{"formula": "AsNb", "sg": "I4₁md", "xc": "GGA-PBEsol", "V/N [A^3/atom]": 17.2, "measured": "volume 17.39 Å³/atom (diffraction)"}
{"formula": "Ga₂O₈Sc₂Si", "sg": "C2/m", "case": "neutral gallium-on-scandium antisite, 39-atom cell, from the pure elements", "xc": "SevenNet-l3i5+D3(BJ) (machine-learned potential)", "defect formation enthalpy ΔH_f [eV]": 3.76}
{"formula": "GaSe", "case": "neutral Se vacancy in a sheet, 36-atom cell", "xc": "LDA", "remark": "doubtful", "IP [eV]": 5.51}
{"formula": "C₃Si(11-20) surface", "sg": "R3m", "case": "4.3 Å film", "xc": "GGA-PBE", "average nearest-neighbor distance [Å]": 1.560, "distance between the top and bottom atomic planes of the slab [Å]": 3.154, "shortest interatomic distance [Å]": 1.425}
{"formula": "AlIn₂P₃", "sg": "P3m1", "case": "mercury replacing indium (site 2 of 2), 12.5% Hg", "xc": "PBE0", "remark": "doubtful", "calculated max. energy gap near E_F [eV]": 1.604, "total spin magnetic moment of the cell [μB]": 0.000, "highest spin magnetic moment among all atomic sites [μB]": 0.000}
{"formula": "Ge₇Si₅Sn₂", "sg": "Cm", "case": "gallium replacing silicon (site 3 of 5), 1 in 15", "xc": "r²SCAN", "unit cell dimension a [Å]": 6.971, "lattice parameter b [Å]": 4.023, "cell length c [Å]": 23.39, "mean dopant-site bond length (CN = 4) [Å]": 2.451, "ΔV_atom/V_atom [%]": 0.108}
{"formula": "Al₂K₂O₇Sb₂", "sg": "P-3m1", "xc": "GGA-PBEsol", "calculated max. energy gap near E_F [eV]": 3.385, "calculated energy gap between occupied and unoccupied states [eV]": 3.385}
{"formula": "C14 Os₂Y(10-10) surface", "case": "13.6 Å film", "xc": "vdW-DF", "work function Φ [eV]": 2.54}
{"formula": "ordered InP₀.₅Sb₀.₅(11-20) surface", "sg": "R3m", "case": "6.6 Å film", "xc": "GGA-PBEsol", "calculated energy gap [eV]": 0.27}
{"formula": "Ag₆InZn", "sg": "P4/mmm", "case": "neutral zinc-on-indium antisite, 32-atom cell", "xc": "GGA-PBE", "density of states within about 0.4 eV of the Fermi energy [states/eV per atom]": 0.300}
{"formula": "SnGe", "sg": "P63/mmc", "xc": "LDA", "unit cell dimension a [Å]": 3.863, "cell length c [Å]": 7.074, "density [g/cm^3]": 6.949, "average nearest-neighbor distance [Å]": 2.847, "shortest interatomic distance [Å]": 2.847}
{"formula": "Br₂Cs₃I₂Rb", "sg": "R-3m", "case": "neutral bromine vacancy defect, 32-atom cell, from the pure elements", "xc": "GGA-PBEsol", "defect formation enthalpy ΔH_f [eV]": 4.05}
{"formula": "Ge₂NiPd", "sg": "Pmn2₁", "xc": "MS2", "density of states within about 0.2 eV of the Fermi energy [states/eV per atom]": 0.316}
{"formula": "SbSe₃Sr", "sg": "R-3", "xc": "PET-OMat-S+D3(BJ) (machine-learned potential)", "formation enthalpy [eV/atom]": -0.78}
{"formula": "Hf₂NiRu(110) surface", "sg": "P4/mmm", "case": "8.9 Å film", "xc": "WC", "work function Φ [eV]": 3.79}
{"formula": "C₁₀Si₈SnTa", "sg": "Pm", "xc": "GGA-PBE", "density of states within about 0.4 eV of the Fermi energy [states/eV per atom]": 0.149, "ΔH_mix relative to SnSi₄C₅ (R3m) and TaSi₄C₅ (R3m) [meV/atom]": 8.069}
{"formula": "B₂V₃", "sg": "P4/mbm", "xc": "r²SCAN", "unit cell dimension a [Å]": 5.706, "cell length c [Å]": 3.011, "density [g/cm^3]": 5.911, "average nearest-neighbor distance [Å]": 2.083, "shortest interatomic distance [Å]": 1.787, "measured": "a = 5.745, c = 3.032 Å (D5a, tetragonal), density 5.75 g/cm³ (tetragonal, theoretical (X-ray) density)"}
{"formula": "SnGe4STe4", "sg": "Cm", "case": "neutral Te vacancy (site 4 of 4), 30-atom cell", "xc": "GGA-PBE", "calculated energy gap between occupied and unoccupied states [eV]": 0.000}
{"formula": "orthorhombic ZnGeN2", "sg": "Pna21", "case": "(010) surface, 9.7 Å film", "xc": "HSE06@PBE", "electron affinity χ [eV]": 4.15}
{"formula": "δ′-NNb", "sg": "P6₃/mmc", "xc": "GGA-PBE", "unit cell dimension a [Å]": 2.976, "cell length c [Å]": 5.553, "density [g/cm^3]": 8.335, "average nearest-neighbor distance [Å]": 2.209, "shortest interatomic distance [Å]": 2.209, "measured": "a = 2.97, c = 5.55 Å (δ'); NNb (B1 (NaCl), Fm-3m): density 8.43 g/cm³"}
{"formula": "Bi₂OSe₂(100) surface", "sg": "P4/nmm", "case": "8.1 Å film", "xc": "GGA-PBE", "calculated minimum direct band gap [eV]": 0.913}
{"formula": "As₂BIn(11-20) surface", "sg": "R3m", "case": "3.8 Å film", "xc": "LDA", "average nearest-neighbor distance [Å]": 2.132, "distance between the top and bottom atomic planes of the slab [Å]": 2.830, "shortest interatomic distance [Å]": 1.967}
{"formula": "ordered GeAs₀.₅P₀.₅", "sg": "Cm", "case": "two-dimensional structure, 1 layer", "xc": "PBE+D3", "calculated energy gap [eV]": 1.62}
{"formula": "AlGa₂P₃(11-20) surface", "sg": "P3m1", "case": "7.7 Å film", "xc": "HSE06@PBE", "calculated energy gap [eV]": 1.95}